First-principles data

trigonal BaY₂Se₃ [P-3m1] / r2SCAN+rVV10 / K_0 68 GPa
rhombohedral Sr₄Zn₂In [R-3m] / r2SCAN / K_0 21 GPa
GdMgIn [P-62m] / r2SCAN / K_0 56 GPa
Mg6Ag5In [Immm] / r2SCAN / K_0 66 GPa
orthorhombic LaMn₂Al₁₀ [Cmcm] / r2SCAN / K_0 86 GPa
orthorhombic Hf₄IrGa₃ [Pmm2] / r2SCAN / K_0 146 GPa
rhombohedral Y₃Rh₄In [R-3m] / r2SCAN / K_0 126 GPa
hexagonal MoMn₂ [P6₃/mmc] / r2SCAN / K_0 106 GPa
tetragonal TlBa₂YCu₂O₇ [P4/mmm] / r2SCAN / K_0 115 GPa
orthorhombic Y₂NiRuAl₄ [Amm2] / r2SCAN / K_0 94 GPa
rhombohedral Ca₂Pt₃Sb [R-3m] / r2SCAN / K_0 123 GPa
Nb2VSi2 [P4/mbm] / r2SCAN / K_0 194 GPa
half-Heusler TiNiSb / r2SCAN / K_0 132 GPa
α′H-Ca₂SiO₄ [Pnma] / r2SCAN / K_0 110 GPa; vs expt.: Ca2SiO4 (P21/c): bulk modulus = 103 GPa (powder)
tetragonal SrMgAgGe₂ [I-4m2] / r2SCAN / K_0 59 GPa
BaCu6P2 [P4/mmm] / r2SCAN / K_0 84 GPa